| formula | symmetry | case | method | remark | result | experiment |
|---|---|---|---|---|---|---|
| Ca$_{2}$CrNbO$_{6}$ | P2$_{1}$/c | (010) slab, 11.0 Å thick layer | hybrid DFT (HSE06) | not the ground state | E$_{vac}$ − E$_{CBM}$ 2.84 eV | - |
| La$_{6}$InSn$_{2}$ | P-62m | - | DFT-LDA | doubtful: it includes the strain energy of another functional's geometry | E$_{f}$ -0.52 eV per atom | - |
| Hf$_{3}$ZrN | Pm-3m | - | MS-B86bl | - | V/N 18.1 Å³ per atom | - |
| InAl$_{3}$N$_{4}$ | Amm2 | neutral vacant Al site (site 1 of 2), supercell of 32 atoms | DFT (r2SCAN) | - | calculated largest eigenvalue gap in the neighborhood of the Fermi level 0.964 eV; calculated energy of the lowest unoccupied state relative to the highest occupied state 0.316 eV | - |
| Cs$_{2}$CaCl$_{2}$I$_{2}$ | I4/mmm | (100) slab, 13.5 Å thick layer | HSE03 | - | E$_{vac}$ − E$_{CBM}$ 1.40 eV | - |
| MgZr2N3 | Pnma | - | DFT (r2SCAN) | - | E$_{f}$ -1.74 eV per atom | - |
| Ti$_{2}$PdN | R-3m | neutral Ti-on-Pd antisite, 28-atom cell, μ$_{i}$ = μ$_{i}$(pure element) | DFT (r2SCAN) | - | formation energy E$_{f}$ 0.68 eV | - |
| Sr$_{2}$Ni$_{4}$SnAs$_{3}$ | P-4m2 | Sn-site Ga, site fraction 1/4 | DFT (PBEsol) | - | DOS near E$_{F}$ (about ±0.4 eV) 0.629 states/eV per atom | - |
| Ag$_{2}$HgGeTe$_{4}$ | I-42m | (100) slab, 6.3 Å thick layer | HSE12s | - | calculated band gap 1.56 eV | - |
| Nb$_{3}$V$_{2}$C$_{2}$N$_{3}$ | P3m1 | neutral vacant vanadium site (next to 3 C and 3 N), 40-atom cell, μ$_{i}$ = μ$_{i}$(pure element) | DFT (r2SCAN) | - | formation energy E$_{f}$ 4.19 eV | - |
| Mg2ZrFeRh4 | P4/mmm | - | PBEsol+DMFT | - | maximum dynamically screened moment of a d shell in the paramagnetic state 2.977 μ_B; highest instantaneous on-site magnetic moment of the d electrons 3.099 μ_B | - |
| AlTe | Fm-3m | - | DFT (r2SCAN) | - | lattice parameter along the a axis 5.838 Å; mass density 5.161 g/cm³; mean NN distance 2.919 Å; average distance d$_{avg}$ from Te to the 6 nearest atoms 2.919 Å | - |
| LaPdAuAg | R3m | - | PET-OMat-S (machine-learned potential) | - | softest optical mode frequency at q = 0 (negative if unstable) 52.20 cm⁻¹ | - |
| MgInAl | P4/nmm | (100) slab, 7.7 Å thick layer | DFT (r2SCAN) | doubtful | DOS near E$_{F}$ (about ±0.2 eV) 0.488 states/eV per atom | - |
| W$_{2}$SeTe$_{3}$ | P-3m1 | - | hybrid DFT (HSE06) | - | calculated largest eigenvalue gap in the neighborhood of the Fermi level 0.880 eV; calculated energy of the lowest unoccupied state relative to the highest occupied state 0.880 eV | - |
| In3GaAs2P2 | Pmm2 | - | hybrid DFT (HSE06) | - | calculated band gap 0.93 eV | - |
| RbCo3O6 | C2/m | - | DFT (r2SCAN) | - | compression modulus 74 GPa | - |
| Nb$_{3}$MoN$_{4}$ | P-6m2 | neutral vacant N site (next to 3 Mo and 3 Nb), supercell of 32 atoms | DFT (r2SCAN) | - | average nearest-neighbor outward relaxation at the defect site -0.032 Å; displacement d$_{max}$ of the most displaced host atom 0.087 Å | - |
| Co$_{4}$Ni | I4/m | (110) slab, 3.9 Å thick layer | DFT (r2SCAN) | - | DOS near E$_{F}$ (about ±0.2 eV) 0.788 states/eV per atom; spin polarization near E$_{F}$ -66.27 %; largest single-site spin moment (m$_{max}$) 2.091 μ_B | - |
| Sn6Si5C | Cm | - | DFT (r2SCAN) | - | avg. NN distance (Sn) 2.428 Å | - |
| VMo4Ge3 | C2/c | neutral Ge vacancy (next to 2 Ge and 8 Mo), 32-atom cell | hybrid DFT (HSE06) | - | DOS near E$_{F}$ (about ±0.4 eV) 0.512 states/eV per atom | - |
| SrAgGe$_{3}$ | I4mm | - | MS-B86bl | - | DOS near E$_{F}$ (about ±0.2 eV) 0.269 states/eV per atom | - |
| NaCdAs | Pnma | (010) slab, 8.9 Å thick layer | DFT (r2SCAN) | - | E$_{surf}$ 0.54 J/m² | - |
| La$_{6}$Al$_{7}$ | R-3m | La-site Gd (16-fold site), site fraction 1/12 | PET-OMat-S (machine-learned potential) | - | substitution energy 0.09 eV | - |
| Zr$_{2}$Al$_{3}$ | - | slab cut parallel to the (110) plane, approximately 9 Å thick, {210} in cubic notation, with zinc replacing the outermost aluminum | DFT-LDA | - | DOS near E$_{F}$ (about ±0.2 eV) 0.782 states/eV per atom | - |
| ferroelectric LiTaO$_{3}$ | - | Ta-site Cd, site fraction 1/8 | DFT (r2SCAN) | - | lattice parameter along the a axis 5.149 Å; cell parameter along the c axis 13.93 Å; average of the 6 shortest interatomic distances from the doping site 2.134 Å; volume change per atom 1.394 % | - |
| Mn2CoAl2B2 | Cmmm | (100) surface, 5.7 Å film | DFT (r2SCAN) | - | DOS near E$_{F}$ (about ±0.2 eV) 0.388 states/eV per atom; spin polarization near E$_{F}$ 6.93 %; largest single-site spin moment (m$_{max}$) 3.009 μ_B | - |
| spinel Mg$_{2}$VO$_{4}$ | - | vanadium-site Li, 12.5% Li doping | DFT (r2SCAN) | - | lattice parameter along the a axis 8.359 Å; average of the 4 shortest interatomic distances from the doping site 2.076 Å; volume change per atom 1.147 % | - |
| Ni$_{3}$C | R-3c | Ni-site Ir, site fraction 1/24 | DFT (r2SCAN) | - | DOS near E$_{F}$ (about ±0.4 eV) 0.591 states/eV per atom | - |
| RbScCr$_{2}$O$_{8}$ | C2/m | O-site F (site 1 of 3), site fraction 1/24 | DFT (r2SCAN) | - | lattice parameter along the a axis 9.043 Å; b lattice parameter 5.616 Å; cell parameter along the c axis 8.107 Å; average distance from the dopant site to its nearest neighbor 1.824 Å; volume change per atom 0.082 % | - |
| Li$_{2}$O | Pnma | Li-site Ir (4-fold site), site fraction 1/32 | hybrid DFT (HSE06) | - | calculated largest eigenvalue gap in the neighborhood of the Fermi level 2.584 eV; calculated energy of the lowest unoccupied state relative to the highest occupied state 2.584 eV | undoped Li2O (Fm-3m): band gap = 8.0 eV |
| A15 Ta3Au | Pm-3n | - | optB88-vdW | - | DOS near E$_{F}$ (about ±0.4 eV) 1.123 states/eV per atom | - |